First-principles data

Na2TmTl5 in P4/mmm
functional: PET-OMat
thermal pressure coefficient at 300 K from a machine-learning potential: 2.65 MPa/K

Li6 Pb1 Si1 in R-3m, no. 166
functional: r2SCAN
density: 3.50 g cm⁻³
signed distance to the hull of all other phases (positive above): 48 meV per atom
cohesion energy: 2.41 eV/atom
DOS(E_F): 0.32 per eV per atom

bismuth pentafluoride (BiF5) in I4/m, no. 87
functional: r2SCAN+rVV10
theoretical electronic band gap: 2.7 eV

Rb2CeBr6 in Fm-3m
functional: r2SCAN+rVV10
net magnetic moment μ: 0.0 μB per atom

Sb2O3 in Fd-3m
functional: DD-r2SCANH with spin-orbit coupling
theoretical electronic band gap: 5.1 eV
lab value: band gap 4.2 eV (senarmontite)

Be1 F4 O4 P2 in I-42d, no. 122
functional: r2SCAN
density: 2.06 g cm⁻³
cohesion energy: 5.05 eV/atom

RbSn2F5 in Imm2, gap: G0W0, wavelength: 240, thickness: 500
functional: an independent-particle absorption spectrum (r2SCAN+rVV10, shifted to G0W0's gap)
theoretical offset of the absorption edge above E_g: 0.06 eV
spread in the absorption edge across light polarizations: 0.06 eV

Cl6 Ta1 Tl1 in R-3, no. 148
functional: G0W0 with spin-orbit coupling
theoretical electronic band gap: 4.7 eV

indium(I) chloride (InCl) in Cmcm, no. 63
functional: vdW-DF-cx
theoretical E_g (direct): 1.20 eV

Ba4 Br6 O2 in P6_3mc, no. 186
functional: r2SCAN+rVV10
net magnetic moment μ: 0.0 μB per atom

lithium ruthenate (Li2RuO3) in C2/m, no. 12
functional: r2SCAN
remark: the magnetic order is undecided
maximum local moment m_max: 1.19 μ_B
J_s: 0.44 T
magnitude of the spin polarization at the Fermi level: 100 %
ferromagnetic stabilization energy relative to the lowest competing magnetic order: 1 meV per magnetic atom

LiLa2Rh in Fm-3m
functional: r2SCAN+rVV10
volume: 24 Å³/atom

Na2CaPdBi4 in P4/nmm
functional: r2SCAN+rVV10
volume: 27 Å³/atom

H3 Rh1 Sc1 in Cmcm, no. 63
functional: r2SCAN
volume: 9 Å³/atom

TaMoB2 in Amm2
functional: r2SCANh
density: 11.59 g cm⁻³

Cd4 Sr1 in Imma, no. 74
functional: r2SCAN
E_f: -0.2 eV/atom

Al1 Ga1 Yb1 in P6_3mc, no. 186
functional: BEEF-vdW
E_f: -0.4 eV/atom

Mn3 O6 Sb4 Sm6 in Immm, no. 71
functional: r2SCAN
density: 6.86 g cm⁻³
signed distance to the hull of all other phases (positive above): 25 meV per atom
DOS(E_F): 0.13 per eV per atom

ScTiNbO6 in P42nm
functional: r2SCAN
electronic dielectric constant: 5.85
min ω_opt(Γ): -87 1/cm
maximum phonon frequency ω_max at Γ (with NAC): 825 1/cm

ordered K0.5Na0.5AsH2 in C2, no. 5
functional: r2SCAN+rVV10
pressure coefficient of the highest zone-center phonon frequency: -0.16 cm⁻¹ per GPa
mode Grüneisen parameter of the highest-frequency zone-center phonon: 0.00
pressure coefficient of the highest-frequency Raman mode: -0.16 cm⁻¹ per GPa
min. mode Gruneisen parameter at Γ (wavenumbers over 50 cm⁻¹): 0.00
bulk modulus B under hydrostatic conditions: 15 GPa
frequency of the highest optical mode at q = 0 neglecting LO–TO splitting: 2076 1/cm

Au1 Cs1 Rb1 in C2/m, no. 12
functional: r2SCAN
E_f: -0.2 eV/atom

B4 Nd3 O12 Y1 in Pm, no. 6
functional: r2SCAN
density: 5.47 g cm⁻³
signed distance to the hull of all other phases (positive above): 18 meV per atom

Sr3AsN in Pm-3m
functional: r2SCAN+rVV10
E_f: -1.1 eV/atom

Br2 H4 Lu3 in P-3m1, no. 164
functional: r2SCAN+rVV10
volume: 16 Å³/atom

Ag1 K1 Te1 in P4/nmm, no. 129
functional: r2SCAN+rVV10 with independent particles and r2SCAN+rVV10's gap, at long wavelengths
static birefringence Δn (IPA): 0.058
independent-particle refractive index in the long-wavelength limit: 2.59

monoclinic indium monoselenide in C2/m, no. 12
functional: r2SCAN+rVV10
volume: 27 Å³/atom

AgTi4S8 in P2/m
functional: r2SCAN+rVV10
net magnetic moment μ: 0.0 μB per atom

cesium iodate (CsIO3) in R3m, no. 160
functional: HSE06
theoretical E_g (direct): 4.11 eV
theoretical E_g (with SOC): 3.92 eV
lab value: band gap 4.2 eV (powder)

Sr4SnTe5 in Imm2, gap: HSE06, wavelength: 589, thickness: 500
functional: r2SCAN with spin-orbit coupling, by independent particles and with the shift to HSE06's gap
remark: rough
absorption coefficient at 589 nm with SOC: 13.78 per μm

Hf1 Mg1 Se4 Tl2 in C2/c, no. 15
functional: r2SCAN+rVV10
theoretical electronic band gap: 0.8 eV

Ca2 Ga2 O2 Se3 in P-3m1, no. 164
functional: r2SCAN+rVV10
density: 4.35 g cm⁻³
signed distance to the hull of all other phases (positive above): 66 meV per atom
cohesion energy: 4.58 eV/atom

Cl2 O1 Ru1 in Immm, no. 71
functional: HSE06
theoretical E_g (direct): 2.18 eV